Computed values

| Formula | Space group | System | Theory | Result | experimental value |
|---|---|---|---|---|---|
| TlSe-type InTlS₂ | I4/mcm | - | r2SCAN+rVV10 | theoretical density 6.28 g/cc; formation energy with respect to competing phases 30 meV per atom | - |
| Ni₂Y₄C₅ | Pmm2 | - | DFT-PBEsol | mean linear thermal expansion coefficient at 300 K (full QHA, PBEsol) 8.4 ppm/°C; magnitude ratio of negative to positive mode contributions to the CTE at 300 K (PBEsol) 1 % | - |
| NiF₃ | C2/c | - | r2SCAN+U | average volume per atom 11 A^3/atom | - |
| Co₂NbLi | I4/mmm | - | DFT-r2SCAN | magnetic moment 0.0 μB per atom | - |
| CoCs₃O₄ | Fmm2 | - | r2SCAN+U | theoretical density 4.72 g/cc | - |
| potassium Kurrol's salt (KPO₃) | P2₁/c | - | DFT-r2SCAN | average volume per atom 16 A^3/atom | KPO3 (Pnma): volume 17.11 Å³/atom (diffraction) |
| Cs₂CdSe₂O₆ | R-3m | - | DFT-HSE06 | calculated Eg (direct) 5.40 eV; theoretical density 5.00 g/cc; formation energy with respect to competing phases 0 meV per atom | - |
| SnGa₂InZn | I4mm | - | DFT-r2SCAN | average volume per atom 22 A^3/atom | - |
| WSc₃C₄ | I4/mmm | - | DFT-PBEsol | intrinsic resistivity at 300 K 18 μΩ-cm | - |
| KSi₂N₃ | Cc | - | DFT-HSE06 | average volume per atom 11 A^3/atom | - |
| Cs₃BN₂ | Immm | - | r2SCAN+rVV10 | average volume per atom 25 A^3/atom | - |
| ScOF | Imma | - | DFT-r2SCAN | ε_inf 3.04; wavenumber of the softest optical phonon 67 1/cm; highest zone-centre vibrational frequency including the LO shift 822 1/cm; largest principal refractive index 1.94; largest principal Born effective charge of Sc 4.70 e | - |
| Ti₄CNF₄ | P2/m | wavelength: 633, thickness: 10 | DFT-PBEsol | smallest principal plasma frequency ħω_p 0.08 eV; spectral width of the transparent region above the lowest plasmon frequency 0.00 eV; reflectance R at λ = 633 nm 50 %; quasi-static Q_LSPR (−ε1/ε2) at 633 nm 0.00; perceptual lightness L* 76; a* -1 | - |
| Pb₁₂MoS₂ | P-3m1 | - | r2SCAN+rVV10 | average volume per atom 28 A^3/atom | - |
| InMg₂ | P-62m | - | phonons alone in PBEsol, at 300 K | electron mean free path at 300 K 11.6 nm | - |
| In₂YNa₃O₆ | C2/m | - | DFT-HSE06 | average volume per atom 13 A^3/atom | - |
| RuMn | Pm-3m | - | DFT-r2SCAN | average volume per atom 13 A^3/atom | - |
| Zr2CBr2 | P-3m1 | - | DFT-r2SCAN | spectral width of the transparent region above the lowest plasmon frequency 0.00 eV; hyperbolic bandwidth 0.84 eV; C*ab 9; perceptual lightness L* 58; a* 9; color coordinate b* 4 | - |
| In₂SrP₂ | P6₃/mmc | - | DFT-r2SCAN | largest principal effective mass of holes 0.61 m_e; vertical energy spacing from the valence band edge to the next band below 1.09 eV; closest approach in energy of the next band to the lowest conduction band in the vicinity of the CBM 0.67 eV; minimum VB1–VB2 splitting over states near the VBM 0.97 eV | - |
| YLaBr₆ | R3 | - | r2SCAN+rVV10 | average volume per atom 37 A^3/atom | - |
| PdNiCa₃ | C2/m | - | DFT-r2SCAN | average 700–1350 nm optical absorption per particle volume for a small spherical nanoparticle in water 7.3 μm² per μm³; average 400–700 nm optical absorption per particle volume for a small spherical nanoparticle in water 28.9 μm² per μm³ | - |
| Si₇PH₇ | P1 | - | r2SCAN+rVV10 | electron density-of-states effective mass 1.80 m_e; m*e along the lightest axis 0.14 m_e; heaviest principal electron mass 10.22 m_e; energy separation to the next conduction band at the CBM 0.54 eV; hole DOS mass 0.94 m_e; hole effective mass in the lightest direction 0.16 m_e | - |
| In₂BaTe₄ | Cccm | temperature: 300, grain: 50 | DFT-r2SCAN | r2SCAN BTE 4ph share of heat-carrying phonon scattering at T = 300 K 9 %; phonon mean-free-path at a normalised accumulated thermal conductivity of 0.5 at 300 K (Peierls–Boltzmann equation, r²SCAN) 25.3 nm; bulk-normalised phonon thermal conductivity κph/κph,bulk at grain size d = 50 nm and T = 300 K (r2SCAN) 62 % | - |
| tetragonal HgAg₂I₄ | - | - | r2SCAN+D4, averaged at 300 K | average effective mass of holes 0.95 m_e | - |
| Li2Be(CN2)2 | I-42d | - | DFT-HSE06 | magnetic moment 0.0 μB per atom | - |
| Ta₃CAs | Cmcm | - | DFT-r2SCAN | bulk modulus B0 226 GPa | - |
| IrCaSi₃ | I4mm | - | DFT-r2SCAN | formation energy from the elements -0.7 eV per atom | - |
| CaMn2As2 | P-3m1 | - | DFT-HSE06 | calculated bandgap energy 1.0 eV | - |
| CaRbSb | Pnma | temperature: 300 | Boltzmann equation in PET-MAD (on a structure that the potential relaxed and DFT didn't) | phonon MFP at 50% of cumulative κL at 300 K from the Boltzmann transport equation with an MLIP 24.5 nm | - |
| WO3 | Cc | - | DFT-HSE06 | magnetic moment 0.0 μB per atom | - |
| Hg₃S₂F₂ | I2₁3 | - | r2SCAN+rVV10 | average volume per atom 19 A^3/atom | volume 19.26 Å³/atom (diffraction) |
| SnZnLi₂ | F-43m | - | DFT-r2SCAN | average volume per atom 17 A^3/atom | SnZnLi2 (Fm-3m): volume 18.38 Å³/atom (diffraction) |